Task: estimate the DFT (LDA) result for InGaAl₃O₈ (Cm, #8).
Answer: calculated band gap E_g 0.0 eV

Q: What does DD-r²SCANH give for M'-YTaO₄ (P2/c, #13)?
A: The calculated band gap E_g is 6.7 eV.
Experiment gives it a band gap of 5.1 eV (powder, absorption edge and luminescence excitation).

Q: What does rVV10 give for CS₂ (Cmce, #64) (at 0.5 gigapascals)?
A: The calculated band gap E_g is 2.5 eV.

Q: What does DFT (r2SCAN) give for Ca₂Rh (I4/mcm, #140)?
A: The calculated band gap E_g is 0.0 eV.

Task: estimate the hybrid DFT (HSE06) result for NiSeBr (C2/m, #12) (using the PdSeBr cell parameters).
Answer: calculated band gap E_g 1.6 eV

Task: estimate the GW (G0W0 from r²SCAN) result for LiICl₂ (P6₃/mmc, #194).
Answer: calculated band gap E_g 3.5 eV

Task: estimate the r²SCANh result for CdMg3S4 (I-42m).
Answer: calculated band gap E_g 3.9 eV

Q: What does vdW-DF-cx give for Ni₂MoS₂Se₄ (P3m1, #156)?
A: The calculated band gap E_g is 0.0 eV.